NbTaNF7 (P21) | HSE | calculated band gap 2.9 eV
Al6Pt3Li2 (Immm) | r²SCAN | formation energy -0.9 eV per atom
aluminum arsenate (AlAsO4) (Cmmm) | r²SCAN | electron effective mass 0.34 electron masses
CsIO2F2 (Pca21) | r²SCAN+rVV10 (remark: without LO-TO splitting) | highest zone-center phonon 849 cm⁻¹
Li2Sc2Sb2O (I4/mmm) | r²SCAN+rVV10 | formation energy -1.5 eV per atom
SnBiLiI6 (P312) | r²SCAN+rVV10 | magnetic moment 0.0 μB per atom
NbCu2OCl4 (C2/m) | r²SCAN+D4 | density 4.03 g/cm³
CdSrC4 (Fmmm) | r²SCAN | formation energy -0.2 eV per atom
HgIn3 (R-3m) | r²SCAN | volume 26 Å³ per atom
Rb2SiP2 (Ibam) | r²SCAN, of the electrons alone, at long wavelengths | birefringence 0.449 | refractive index 2.232
Sn2TeI2 (R-3m) | r²SCAN | density-of-states mass of the electrons 0.34 mₑ | electron mass in the lightest direction 0.22 mₑ | electron mass in the heaviest direction 1.09 mₑ | electrons' distance to the next band at their edge 0.42 eV | density-of-states mass of the holes 0.30 mₑ | hole mass in the lightest direction 0.24 mₑ
hexagonal GaInO3 | HSE | formation energy -1.8 eV per atom
tin diselenide (SnSe2) (Pmc21), temperature: 300, bands: hse06, carriers: electrons, doping: 19 | derived from HSE06+D3 and from r²SCAN's bands fitted to HSE06's (with spin-orbit coupling) | calculated band gap with spin-orbit coupling 1.37 eV; vs experiment: SnSe2 (CdI2 type (C6), P-3m1): band gap = 1.0 eV (indirect)
LiNa2B3O6 (C2/c) | r²SCAN | calculated least direct gap 5.05 eV
RhMgSi (Pnma), wavelength: 633, thickness: 10 | PBEsol, from the optical spectrum | plasma energy of the free electrons 4.35 eV
Pt2MgSc (P4/mmm) | r²SCAN | magnetic moment 0.0 μB per atom
BaGe2 (Pnma) | r²SCAN+rVV10 | volume 30 Å³ per atom; vs experiment: BaGe2 (I41/amd): volume = 27.76 Å³/atom (diffraction)
hexagonal praseodymium(III) oxide | r²SCAN | electronic permittivity 4.42 | lowest optical vibration at Γ 106 cm⁻¹ | highest vibration at Γ, with the longitudinal shift 581 cm⁻¹ | mean frequency of the polar vibrations 215 cm⁻¹
Be2BrF3 (C2) | r²SCAN | calculated band gap 6.4 eV
KSbCl4 (P2/c) | r²SCAN+rVV10 | magnetic moment 0.0 μB per atom
LaBa2SbO6 (C2/m) | HSE | calculated least direct gap 5.83 eV
MgGe2As2S2 (P-3m1) | r²SCAN+rVV10, without spin-orbit coupling, averaged at 300 K | mean hole mass 0.71 mₑ
scandium chloride (ScCl3) (R-3) | HSE | calculated least direct gap 5.35 eV
Cd3Po2S (Imm2) | r²SCAN | density 6.50 g/cm³ | energy above competing phases 33 meV/atom | cohesive energy 2.23 eV/atom | states at Fermi level 0.00 per eV per atom
TlGaB2O6 (R-3) | r²SCAN | density-of-states mass of the electrons 0.59 mₑ | electron mass in the lightest direction 0.47 mₑ | electron mass in the heaviest direction 1.02 mₑ | electrons' distance to the next band at their edge 4.58 eV | density-of-states mass of the holes 7.81 mₑ | hole mass in the lightest direction 1.43 mₑ
GeSi2N4 (Fd-3m), pair: Ge Si | PET-MAD scaled to r²SCAN, in a cluster expansion on structures that the potential relaxed and DFT didn't (remark: or higher) | temperature of full disorder by a learned potential's cluster expansion, scaled to DFT 4000 K
yttrium oxysulfate (Y2O2(SO4)) (C2/c) | the Bethe-Salpeter equation (on r²SCAN's bands) | binding energy of the lowest singlet exciton by the Bethe-Salpeter equation 1.062 eV | height of the first bright exciton above the lowest singlet 0.000 meV | separation of the lowest singlet from the first that isn't dark 0.000 meV | total oscillator strength of the first bright exciton 1.43 per nm³ | best-polarised oscillator strength of the first bright exciton 4.3 per nm³ | height of the lowest singlet exciton above the lowest triplet 74.6 meV
Cu2CsSi (R-3m) | GGA-PBEsol | phonon-limited resistivity at 300 K along the best direction 17.56 μΩ cm | ratio of the highest to the lowest resistivity by direction 13.48 | phonon-limited resistivity at 77 K by Ziman's formula 5.15 μΩ cm | rise of the phonon-limited resistivity with temperature at 300 K 0.35 % per K | Drude lifetime of the electrons at 300 K 8.1 fs | plasma energy in PBEsol 4.89 eV
OsCaO3 (Cmcm) | r²SCAN | formation energy -2.0 eV per atom
BiTe (Fm-3m) | r²SCAN+rVV10 | formation energy -0.1 eV per atom; vs experiment: BiTe (P-3m1): formation enthalpy = -34 kJ/mol (298 K, EMF of concentration cells)
IST (In3SbTe2) (P-3m1) | r²SCAN+rVV10 | formation energy -0.3 eV per atom
Sn2SeBr2 (Pmn21) | r²SCAN+rVV10 | density 5.10 g/cm³ | cohesive energy 3.12 eV/atom